* Sn3SSe5 (Cm), sheet, 2 layers: PBEsol+D3 (remark: doubtful) ionization potential (IP) 5.84 eV
* tetragonal InAl2PAs2 (#119), (100)-oriented surface, 4.1 Å film: HSE06@PBE ionization potential (IP) 5.68 eV
* InAlN2 (P3m1), (11-20) surface, 6.7 Å film: HSE06@PBE ionization potential (IP) 6.17 eV
* In2AlAs3 (I-4m2), (100) surface, 8.4 Å film: HSEsol ionization potential (IP) 5.47 eV
* rhombohedral In3Ga2AsSb4 (#160), (11-20)-oriented surface, 9.0 Å film: revPBE+D3(BJ) ionization potential (IP) 4.46 eV
* GeBi2S2Te2, isolated sheet: LDA (remark: doubtful) ionization potential (IP) 5.51 eV
* monoclinic Zn3S2Se (#9), (010)-oriented surface, 17.2 Å film: LDA ionization potential (IP) 6.03 eV
* zinc blende gallium phosphide (#216), (110)-oriented surface, 11.7 Å film: r²SCAN ionization potential (IP) 5.61 eV; vs experiment: ionisation energy 6.01 eV ((110) face)
* rhombohedral TlVC2 (#160), (11-20)-oriented surface, 3.5 Å film: LDA ionization potential (IP) 4.11 eV
* monoclinic Ge2SSe (#11), isolated sheet, 3 layers: HSE06@PBE ionization potential (IP) 4.92 eV; vs experiment: Ge2SSe (alloy, Pnma): ionisation energy 5.6 eV (XPS)
* HfSSe, neutral Hf vacancy in a sheet, 36-atom cell: HSE06 ionization potential (IP) 6.48 eV
* chalcopyrite InGaP2 (#122), (110)-oriented surface, 8.0 Å film: PBEsol ionization potential (IP) 5.30 eV
* rhombohedral LuScSbBi (#160), (11-20)-oriented surface, 4.3 Å film: WC ionization potential (IP) 4.21 eV
* rhombohedral Al2PSb (#160), (11-20)-oriented surface, 14.4 Å film: r²SCAN+D3(BJ) ionization potential (IP) 5.02 eV
* TaPO5, (100) thin film, about 10 Å thick (on the ordered crystal's own axes), with Se for the outermost O: HSE06@PBE ionization potential (IP) 6.13 eV
* lacunar spinel V4GaS8 (#216), (001)-oriented surface, 4.8 Å film: PBEsol ionization potential (IP) 5.25 eV